DFT results

ZrMo2N3 (space group P6322) was studied in DFT-PBE, where its D(E) averaged from about 0.4 eV below to about 0.4 eV above EF equals 0.407 states/eV per atom.

Within DFT-PBEsol, AuCu3-type ThSn3 ((001)-plane biaxial strain: -2%) is found to have a mean atomic volume of 25 Å^3/atom. When unstrained ThSn3 (Pm-3m) is measured, the volume is 26.31 Å³/atom (diffraction).

Sc4Y3N7 (space group Cm) was studied in PET-OMat-S (machine-learned potential), where its mean atomic volume equals 13 Å^3/atom.

Within DFT (LDA), ordered Ga1.5Al0.5O3 (space group R3) ((0001)-plane biaxial strain: +1%) is found to have an electron effective mass of 0.28 m_e.

AlN (space group Fm-3m) (uniaxially strained by +2% along [111]) was studied in PBEsol+D3, where its mean atomic volume equals 8 Å^3/atom. When unstrained AlN (P63mc) is measured, the volume is 10.43 Å³/atom (diffraction).

Ti4C3N (space group R-3m) ((0001) biaxial strain, ε∥ = +1.5%, ε⊥ = 0) was studied in DFT-PBEsol, where its D(E) averaged from about 0.2 eV below to about 0.2 eV above EF equals 0.201 states/eV per atom, its energy difference ΔE with respect to the unstrained lattice equals 9.179 meV per atom and its mean in-plane stress σ∥ (positive = tensile) equals 9.680 GPa.

TaVP2 (space group Imm2) was studied in DFT-PBE, where its mean atomic volume equals 15 Å^3/atom.

Pt5SbSi (space group P4/mmm) was studied in DFT-PBEsol (remark: doubtful: it includes the strain energy of another functional's geometry), where its ΔHf equals -0.4 eV atom⁻¹.

Within MACE-MPA-0 (machine-learned potential), Pt2LiIn (space group P4/mmm) is found to have a mean atomic volume of 16 Å^3/atom.

Within MACE-MPA-0 (machine-learned potential), ordered Hf0.5Zr0.5GeO4 (space group P2) is found to have a Voigt–Reuss–Hill shear modulus of 47.00 GPa, an isotropic Young's modulus in the Voigt–Reuss–Hill (VRH) scheme of 128.6 GPa, a VRH Poisson's ratio of 0.368, a longitudinal sound speed in the polycrystalline material of 6.143 km/s, a transverse acoustic velocity vT in polycrystalline form of 2.809 km/s and a Debye temperature (elastic) of 404.9 K.

P2Pd (space group I4/mmm) was studied in r2SCAN+rVV10, where its D(E) averaged from about 0.2 eV below to about 0.2 eV above EF equals 0.538 states/eV per atom and its ⟨vF⟩ equals 5.761 10⁵ m/s.

Within DFT-PBE, Mg7MnAs4 (space group P-42m) is found to have a mean atomic volume of 23 Å^3/atom.

Within revPBE, Ba3Zr2SnO9 (space group P4/mmm) (at 4 gigapascals) is found to have a theoretical Eg^dir of 3.088 eV.

Ge4SSeTe2 (space group Pm) (-2% biaxial strain in the (001) plane) was studied in HSE06@PBE, where its theoretical band gap equals 0.6 eV.

cubic CaTiO3 (space group Pm-3m) was studied in WC, where its mean atomic volume equals 11 Å^3/atom. Experiment gives CaTiO3 (Pnma) a volume of 11.18 Å³/atom (diffraction).

Within PBE+D2, AlB7P8 (space group Imm2) (at 1.5 gigapascals) is found to have a D(E) averaged from about 0.4 eV below to about 0.4 eV above EF of 0.064 states/eV per atom.

antifluorite K2O (uniaxially strained by +1.6% along [111]) was studied in DFT (LDA) (remark: without LO-TO splitting), where its highest optical phonon frequency at Γ equals 238 cm-1.

PbHgTe2 (space group R-3m) (at 1 gigapascals) was studied in DFT (LDA), where its D(E) averaged from about 0.2 eV below to about 0.2 eV above EF equals 0.350 states/eV per atom and its ⟨vF⟩ equals 8.191 10⁵ m/s.

Within DFT-PBE, ordered Ca0.5Sr0.5TiO3 (space group Pmm2) is found to have a Debye temperature (elastic) of 528.6 K.

Within DFT-PBE, hcp Cu is found to have a mean atomic volume of 12 Å^3/atom. When Cu (Fm-3m) is measured, the volume is 11.50 Å³/atom (diffraction).

Within DFT-PBE, AlInO3 (space group R-3c) is found to have an electron effective mass of 0.27 m_e.

Within r2SCAN+D3(BJ), TiV (space group Cmmm) is found to have an electronic DOS g(EF) of 1.921 states/eV per atom and a ⟨vF⟩ of 3.095 10⁵ m/s.

CoRhAl2 (space group P4/mmm) was studied in PET-OMat-S (machine-learned potential), where its lowest zone-center optical phonon frequency (negative if imaginary) equals 161.8 cm-1.

Na2AuScF6 (space group Fm-3m) was studied in PET-MAD-S 1.6 (machine-learned potential), where its ΔHf equals -2.8 eV atom⁻¹.